Crystal & Symmetry & System & Method & Remark & Result & expt. \\
\hline
1T-titanium diselenide & P$\bar{3}$m1 & - & r2SCAN & - & density of states within about 0.4 eV of the Fermi level 0.258 states/eV per atom & - \\
Pt$_3$Pb$_2$TeS & R3m & - & PBE & - & density of states within about 0.4 eV of the Fermi level 0.300 states/eV per atom & - \\
tin zinc selenide SnZnSe$_2$ & - & 2D form, two monolayers in the same orientation, selenium above zinc & PET-OMAD-S+D3(BJ) (machine-learned potential) & - & binding energy of the two layers 0.545 J/m² & - \\
molybdenum tungsten boride MoWB$_8$ & Pmmn & superlattice period 2 + 2 & PET-MAD-S 1.6 (machine-learned potential) & - & shear modulus (Hill average) 270.3 GPa; Young's modulus (Hill average) 620.2 GPa & - \\
Fe4CoNiPt2 & Pmmm & 1 + 1 superlattice & LDA & - & computed band gap 0.00 eV & - \\
Co3Ge2 & P-6m2 & - & r2SCAN+rVV10 & - & net moment 0.55 μB per atom & - \\
platinum(IV) sulfide & - & 2D form, parallel bilayer, S-on-S stacking & PBE & - & electron affinity 4.67 eV & - \\
bismuth(III) sulfide & - & 2D form & LDA & doubtful: it includes the strain energy of another functional's geometry & energy of formation -0.40 eV per atom & - \\
vacancy-ordered double perovskite cesium tin(IV) bromide & - & - & PBEsol & - & volume 35.1 Å³ per atom & - \\
molybdenum diselenide & - & 2D form, parallel bilayer, Se-on-Se stacking & LDA & - & binding energy of the two layers 0.081 J/m² & - \\
nickel zinc antimonide NiZnSb & F$\bar{4}$3m & - & MACE-MPA-0 (machine-learned potential) & - & energy of formation -0.23 eV per atom & - \\
Ga$_2$AlInN$_2$As$_2$ & P3m1 & superlattice period 2 + 2 & PBE & - & density of states within about 0.4 eV of the Fermi level 0.215 states/eV per atom & - \\
AuPd$_2$ intermetallic & P$\bar{3}$m1 & - & PBEsol & - & energy of formation -0.03 eV per atom & - \\
WZ aluminum arsenide & - & - & PBEsol & doubtful & volume 23.0 Å³ per atom & AlAs (F-43m): volume 22.67 Å³/atom (diffraction) \\
BaAl2PbSi & P3m1 & - & r2SCAN & doubtful: it includes the strain energy of another functional's geometry & energy of formation -0.25 eV per atom & - \\
Nb$_2$MoWS$_2$Se$_6$ & Pm & superlattice period 2 + 2 & rVV10 & - & volume 21.5 Å³ per atom & - \\
germanium carbide & - & 2D form, two monolayers in the same orientation, carbon above germanium & SCAN & doubtful & ionization potential 4.74 eV & - \\
SrNaInHg intermetallic & P4/nmm & superlattice period 1 + 1 & PET-OMat-S (machine-learned potential) & - & volume 30.2 Å³ per atom & - \\
InGaS2 & - & sheet, two layers, turned 180°, S over a hollow & HSE06 & - & computed band gap 2.35 eV & - \\
HfTiGe$_2$Si$_2$ & P2 & superlattice period 2 + 2 & PBE & - & mean distance from Ti to its 10 nearest neighbours 2.772 Å; mean distance from Hf to its 10 nearest neighbours 2.833 Å & - \\
CoPd intermetallic & P$\bar{6}$m2 & superlattice period 1 + 1 & PBEsol & doubtful & density of states within about 0.4 eV of the Fermi level 1.096 states/eV per atom; spin polarisation near the Fermi level -71.61 % & - \\
zirconium tantalum titanium silicide Zr$_2$TaTiSi$_4$ & Pm & superlattice period 2 + 2 & PBE & - & volume 16.4 Å³ per atom & - \\
Ti$_4$CN & I$\bar{4}$m2 & - & LDA & - & energy of formation -1.13 eV per atom & - \\
zirconium ruthenium carbide ZrRu$_3$C & Pm$\bar{3}$m & - & PBE & - & volume 13.7 Å³ per atom & - \\
tungsten vanadium oxide WVO$_4$ & Pnc2 & - & HSEsol & - & net moment 0.50 μB per atom & - \\
Hg$_2$TeSe & P3m1 & - & PET-OMAD-S (machine-learned potential) & - & volume 31.7 Å³ per atom & - \\
aluminum gallium arsenide AlGaAs$_2$ & P3m1 & superlattice period 4 + 4 & PBE+D3 & - & mean electron mass 0.12 electron masses & - \\
platinum diselenide & - & 2D form, double layer, interlayer rotation 180°, Se over a subsurface Se site & LDA & - & binding energy of the two layers 0.283 J/m² & - \\
titanium chromium nitride TiCrN$_2$ & P4/nmm & superlattice period 4 + 4 & PBEsol & not the ground state & volume 8.9 Å³ per atom & - \\
Sb$_2$SeTe$_2$ & - & 2D form & HSE06@PBE & doubtful & electron affinity 4.33 eV & - \\
Mn$_2$S$_2$TeSe & P2/m & superlattice period 2 + 2 & LDA & - & density of states within about 0.4 eV of the Fermi level 0.567 states/eV per atom; spin polarisation near the Fermi level -25.31 %; largest spin moment on one atom 2.669 μB & - \\
TaNbAsP & Pmn21 & 2 + 2 superlattice & PET-OMat-S (machine-learned potential) & - & volume 16.9 Å³ per atom & - \\